Computed values

Task: estimate the r2SCAN meta-GGA result for cubic AgNiSn intermetallic in F-43m, #216.
Answer: volume 18.2 Å³/atom

Task: estimate the PBEsol+DMFT result for triclinic yttrium copper selenide (Y3CuSe6) in P-1, #2.
Answer: largest lasting moment of a d shell in the paramagnet 0.014 μB, largest instantaneous moment of a d shell 0.348 μB and mass enhancement of the quasiparticles 1.001

Task: estimate the HSE06 hybrid DFT result for CdZn5SSe5 in P3m1.
Answer: formation energy -0.85 eV/atom

Q: What does LAK give for cubic VRuFeIn intermetallic in F-43m, #216 (remark: doubtful: a missing or small moment may come from starting with too little spin, or none)?
A: The formation energy is 0.14 eV/atom.

Q: What does r2SCAN meta-GGA give for monoclinic cobalt palladium nickel silicide (CoPdNi2Si4) in Pm, #6 ((001) in-plane biaxial strain of +1.5%)?
A: The lattice constant a is 5.371 Å, the lattice constant b is 3.308 Å, the lattice constant c is 5.727 Å, the density is 6.448 g/cm³, the mean distance to the nearest neighbour is 2.295 Å and the shortest distance from Si to its first shell of neighbours is 2.238 Å.

Task: estimate the mBJ result for cubic diamond (carbon).
Answer: computed band gap 4.98 eV
When it is measured, the band gap is 5.33 eV (diamond, indirect).

Q: What does optB88-vdW give for RuSe2 in P-3m1?
A: The volume is 20.5 Å³/atom.
When RuSe2 (Pa-3) is measured, the volume is 17.42 Å³/atom (diffraction).

Task: estimate the GGA-PBEsol result for orthorhombic Ag3PSe4 in Pmn21, #31 ((100) in-plane biaxial strain of +0.8%).
Answer: volume 23.5 Å³/atom

Q: What does PET-OMat-S+D3(BJ) (machine-learned potential) give for triclinic CH3N3O2Se in P-1, #2 (external pressure of 6 GPa)?
A: The volume is 9.7 Å³/atom.

Task: estimate the HSE06 hybrid DFT result for monoclinic indium telluride (In5Te6) in C2/m, #12 ((010) in-plane biaxial strain of -4.5%).
Answer: computed band gap 0.00 eV

Q: What does GGA-PBEsol give for Li2PtCl6 in Fm-3m?
A: The volume is 23.0 Å³/atom.

Task: estimate the PET-OMAD-S (machine-learned potential) result for orthorhombic zirconium copper silver germanide (Zr2Cu3AgGe4) in C222, #21.
Answer: shear modulus (Hill average) 33.66 GPa, Young's modulus (Hill average) 92.54 GPa, Poisson's ratio (Hill average) 0.375, longitudinal speed of sound in a polycrystal 4.551 km/s, transverse speed of sound in a polycrystal 2.037 km/s and elastic Debye temperature 272.7 K

Q: What does GGA-PBEsol give for orthorhombic tantalum cobalt iridium germanide (Ta2CoIrGe2) in Pmc21, #26 ((100) in-plane biaxial strain of -1.2%) (remark: doubtful: the average over energy may be far from the value at the Fermi level itself, and can even change the other way)?
A: The density of states within about 0.4 eV of the Fermi level is 0.465 states/eV per atom.

Q: What does PET-OMat-S (machine-learned potential) give for monoclinic Pd4In3Sn3 intermetallic in Pm, #6?
A: The bulk modulus is 78 GPa.

Q: What does DFT-LDA give for Ti2FeIr2PdZn2 in P-4m2?
A: The computed band gap is 0.00 eV.

Task: estimate the r2SCAN meta-GGA result for trigonal lead manganese fluoride (PbMn2F6) in P-31m, #162.
Answer: volume 15.4 Å³/atom

Q: What does mBEEF give for BaPd2S4 in P21/m?
A: The computed band gap is 1.35 eV.

Task: estimate the r2SCAN meta-GGA result for orthorhombic ordered Ga0.4Al0.6N in Imm2, #44 (sheared by +2.25% between the [001] and [100] axes) (remark: doubtful).
Answer: hole mass (harmonic mean over directions) 0.631 m_e

Q: What does HSE06+BSE give for BaTiO3 in Amm2 (+3% shear strain between [010] and [100])?
A: The binding energy of the lowest direct exciton is 0.440 eV, the energy of the lowest bright exciton is 3.873 eV and the refractive index at 589 nm with excitons is 2.378.
In experiments on unstrained BaTiO3 (orthorhombic, Amm2), the refractive index is 2.395 (at 589 nm, least principal value).

Task: estimate the PBEsol+DMFT result for triclinic C11H15CuCl2N2O2 in P1, #1.
Answer: computed band gap 0.44 eV

Q: What does GGA-PBEsol give for HfNi6Zn in P-6m2?
A: The formation energy is -0.27 eV/atom.

Task: estimate the PET-OMat-S (machine-learned potential) result for hexagonal germanium disulfide in P63/mmc, #194 (remark: doubtful: it includes the strain energy of another functional's geometry).
Answer: formation energy 0.15 eV/atom
In experiments on GeS2 (P21/c), the formation enthalpy is -125 kJ/mol, or -0.431 eV per atom (at 298 K, by fluorine bomb calorimetry).

Q: What does GGA-PBEsol give for cubic RuCoPtAl intermetallic in F-43m, #216?
A: The volume is 13.3 Å³/atom.

Q: What does DFT-LDA give for Fe5Sn7 in I4mm?
A: The net magnetic moment is 0.67 μB/atom.